{"formula": "hcp Cu", "sg": "P63/mmc", "xc": "GGA-PBEsol", "volume [Å³ per atom]": 11.4, "lab value": "Cu (Fm-3m): volume = 11.81 Å³/atom (diffraction)"}